First-principles data

Within DFT (PBEsol), a sheet of GeSe (+0.75% uniaxial strain along a shortest lattice vector) is found to have an electron affinity of 3.48 eV. Within GFN1-xTB (tight binding), monoclinic RuCo₂NiSi₈ in No. 12 (at p = 12 GPa) is found to have a volume of 13.6 Å³/atom. hexagonal ZnS was studied in DFT (PBEsol), where its calculated smallest direct gap equals 2.151 eV. When it is measured, the band gap is 3.91 eV (2H, 2 K, gap at Gamma). Within PET-MAD-S 1.6 (machine-learned potential), SrLuAl4Ge4 in P2/m (+2.4% biaxial strain in the (001) plane, other dimensions held) is found to have an energy relative to the unstrained cell of 11.57 meV/atom and a mean in-plane stress, positive in tension of 3.428 GPa. Within DFT-LDA, rock-salt VH in Fm-3m is found to have a formation energy of -0.31 eV/atom. Within DFT (PBEsol), reidite (ZrSiO₄) in No. 88 (ε_biax = +1% in the (100) plane) is found to have a lattice constant c of 10.57 Å, a density of 5.121 g/cm³, a mean distance to the nearest neighbour of 1.743 Å, a shortest distance from O to its first shell of neighbours of 1.662 Å, a longest distance from O to its first shell of neighbours of 1.665 Å and a strain normal to the (100) plane of -0.820 %. In experiments on unstrained ZrSiO4 (I41/a), a = 4.776, c = 10.62 Å (diffraction). In experiments on unstrained ZrSiO4 (scheelite type, I41/a), the density is 5.19 g/cm³. rhombohedral Sc₂Fe₁₇C₃ in No. 166 (+2.4% [0001] uniaxial strain) was studied in DFT (PBEsol), where its magnetic moment equals 1.36 μB/atom. orthorhombic GaAlAs₂ in No. 26 was studied in DFT-LDA, where its hole mass (harmonic mean over directions) equals 0.168 m_e. Within DFT (PBE), calcite-type ZnCO₃ (at p = 20 GPa) is found to have a volume of 8.6 Å³/atom. In experiments on ZnCO3 (R-3c) at ambient pressure, the volume is 9.39 Å³/atom (diffraction). Within PET-OMAD-S+D3(BJ) (machine-learned potential), monoclinic Ga₅AlP₃As₃ in No. 6 (ε_biax = +2.4% in the (010) plane) is found to have a volume of 21.5 Å³/atom. orthorhombic Si₃CGe₂ in No. 44 (+2% [010] uniaxial strain) was studied in PW91, where its density of states within about 0.2 eV of the Fermi level equals 0.085 states/eV per atom. Within r2SCAN meta-GGA, trigonal InGa₅P₃As₃ in No. 156 (at p = 3 GPa) is found to have a hole mass (harmonic mean over directions) of 0.205 m_e. Within DFT (PBE), B2 NiTi in No. 221 is found to have a volume of 13.6 Å³/atom. In the lab, NiTi (P21/m) shows a volume of 13.70 Å³/atom (diffraction). HfPdSi in Pnma was studied in r2SCAN+rVV10, where its lowest optical phonon at the zone centre (negative if imaginary) equals 100.2 cm⁻¹. Within PET-OMAD-S (machine-learned potential), cubic AgSn in No. 221 is found to have a formation energy of 0.06 eV/atom. tetragonal RuIrGeSi in No. 99 (ε_biax = -0.5% in the (001) plane) was studied in DFT (PBEsol), where its density of states within about 0.2 eV of the Fermi level equals 0.438 states/eV per atom, its mean Fermi velocity equals 5.375 10⁵ m/s, its energy relative to the unstrained cell equals 0.556 meV/atom and its mean in-plane stress, positive in tension equals -1.672 GPa. Within r2SCAN meta-GGA, trigonal CdZn₄S₅ in No. 156 (ε_biax = -1% in the (0001) plane) is found to have a calculated smallest direct gap of 1.886 eV. In experiments on CdZn4S5 (alloy, F-43m), the band gap is 3.25 eV (film, 190 nm, optical absorption). trigonal Cd₂SeTe in No. 156 (ε_biax = +3% in the (0001) plane) was studied in DFT (PBEsol), where its energy relative to the unstrained cell equals 12.46 meV/atom and its mean in-plane stress, positive in tension equals 2.168 GPa. 3R-InSe (-0.8% [112̄0] uniaxial strain) was studied in PET-OMat-S+D3(BJ) (machine-learned potential), where its volume equals 29.2 Å³/atom. Within r2SCAN+rVV10, tetragonal MgPb₃Cd₂O₆ in No. 99 (at p = 3 GPa) (remark: doubtful) is found to have an electron effective mass of 2.32 m_e. tetragonal HgInGaTe₄ in No. 82 (ε_biax = +0.75% in the (001) plane) was studied in r2SCAN meta-GGA (remark: without LO-TO splitting), where its highest zone-center phonon equals 202 cm-1. Within r2SCAN meta-GGA, β-Sn₃N₄ is found to have an electron effective mass of 0.11 m_e. An atomically thin sheet of ZrS₂ was studied in PET-OMAD-S+D3(BJ) (machine-learned potential) (remark: without LO-TO splitting), where its highest zone-center phonon equals 343 cm-1. monoclinic WMo₃N₄ in No. 12 (+6.75% shear, axes [100] and [010]) was studied in DFT (PBE), where its calculated band gap equals 0.00 eV. Al6S7 in P21/m (at 6 GPa) was studied in PET-MAD-S 1.6 (machine-learned potential), where its volume equals 16.5 Å³/atom. t-HfO₂ (ε_biax = +3% in the (001) plane) was studied in DFT (PBEsol) (remark: without LO-TO splitting), where its highest zone-center phonon equals 645 cm-1. Experimentally, unstrained HfO2 (monoclinic, P21/c) has a highest zone-centre phonon of 774 cm⁻¹ (highest Raman-active mode, Raman spectroscopy). trigonal Zn₂NBr in No. 156 was studied in PET-OMAD-S+D3(BJ) (machine-learned potential), where its shear modulus (Hill average) equals 13.59 GPa, its Young's modulus (Hill average) equals 37.81 GPa, its elastic constant C11 equals 140.4 GPa, its elastic constant C12 equals 73.29 GPa, its elastic constant C13 equals 17.19 GPa and its elastic constant C33 equals 75.83 GPa. orthorhombic In₃AlP₂Sb₂ in No. 38 was studied in DFT (PBEsol), where its volume equals 28.8 Å³/atom. Within PBE+D3(BJ), rhombohedral WSTe in No. 160 is found to have a lattice constant a of 3.275 Å, a lattice constant c of 19.38 Å, a density of 9.503 g/cm³ and a mean distance to the nearest neighbour of 2.528 Å. Within DFT-LDA, NiAs-type SnCu in P63/mmc (at 6 GPa) is found to have a density of states within about 0.2 eV of the Fermi level of 0.311 states/eV per atom and a mean Fermi velocity of 11.73 10⁵ m/s. orthorhombic BN in No. 42 (-1% [010] uniaxial strain) was studied in r2SCAN+rVV10, where its electron effective mass equals 0.45 m_e. Within r2SCAN meta-GGA, orthorhombic LaTiNO₂ in No. 51 (at p = 15 GPa) is found to have a lattice constant a of 5.494 Å, a lattice constant b of 3.787 Å, a lattice constant c of 5.539 Å, a density of 6.710 g/cm³, a mean distance to the nearest neighbour of 2.049 Å and a shortest distance from O to its first shell of neighbours of 1.910 Å.